Calculated properties

compound & symmetry & case & measured & method & remark & calculated band gap [eV] \\
\hline
Sn2Cd3SSe4 & R3m & - & - & HSE06 & doubtful & 0.38 \\
Sr$_2$MnO$_3$ & Immm, no. 71 & - & - & rMS-RPBEl & - & 0.00 \\
CaZn4S4Se & R3m & - & - & HSE06 & - & 2.57 \\
Mg$_3$HgTe$_4$ & P$\bar{4}$3m, no. 215 & - & - & r2SCAN & - & 1.56 \\
SnTe & Cmcm, no. 63 & - & SnTe (NaCl type, Fm-3m): band gap = 0.18 eV (at L) & r2SCAN+D3(BJ) & - & 0.00 \\
Cu3AsS4 & I-42m & +3% uniaxial strain along [100] & unstrained Cu3AsS4 (I-42m): band gap = 1.2 eV & HSE06 & doubtful & 1.14 \\
BaAu$_2$SiTe$_3$Se & Cm, no. 8 & at the lattice parameters of BaAg$_2$SiTe$_3$Se & - & LDA & - & 0.00 \\
Y$_3$PtZn$_2$ & P4/mmm, no. 123 & - & - & WC & - & 0.00 \\
ScAlN$_2$ & R$\bar{3}$m, no. 166 & - & - & HSE06 & - & 1.89 \\
Mo2Ru3Ni & P-6m2 & +2.25% shear strain between [11-20] and [1-100] & - & HSE06 & - & 0.00 \\
PdPt$_3$B$_2$ & Pm, no. 6 & - & - & r2SCAN & - & 0.00 \\
TiRhCo2 & I4/mmm & at 4.5 GPa & - & HISS & - & 0.00 \\
HfZrSn2S8 & C2/m & - & - & mBEEF & - & 0.85 \\
VSn$_2$Se$_6$ & R$\bar{3}$, no. 148 & - & - & LDA & not the ground state; doubtful & 0.00 \\
Sn$_3$SSe$_5$ & R3, no. 146 & [1$\bar{1}$00]–[11$\bar{2}$0] shear strain: +1.2% & unstrained Sn3SSe5 (alloy, P-3m1): optical gap = 1.41 eV (300 K, piezoreflectance) & RS-DDH & - & 1.38 \\
SnZnLi$_{2}$STe$_{3}$ & Cm & - & - & HSE06 & - & 1.23 \\
Pb$_2$Cd$_2$SSe$_3$ & Pm, no. 6 & [001]–[010] shear strain: +3.6% & - & HSE06 & - & 0.96 \\
CaMg$_5$Se$_6$ & C2/m, no. 12 & (100) plane strained biaxially by +1% & - & PBE0 & - & 3.61 \\
Sn$_5$C & P$\bar{6}$m2, no. 187 & - & - & HSE06 & - & 0.00 \\
NiIr2 & P-3m1 & - & - & PBEsol+DMFT & - & 0.00 \\
Ta5Nb & Cmmm & - & - & HSE06 & - & 0.00 \\
CuInTe$_2$ & I$\bar{4}$2d, no. 122 & -3% [100] uniaxial strain, lateral dimensions fixed & unstrained CuInTe2 (I-42d): band gap = 0.95 eV & HSE06 & - & 1.05 \\
4H-Ge & - & - & - & QSGW & doubtful & 0.77 \\
RhNiIn2 & Fm-3m & - & - & mBEEF & - & 0.00 \\